Calculated properties

NaH₃Se₂O₆ (P2₁/c) | HSE06 hybrid DFT | volume 12.7 Å3/atom
magnesite (MgCO₃) (R3̄c) | HSEsol | volume 9.1 Å3/atom; vs experimental value: volume = 9.32 Å³/atom (diffraction)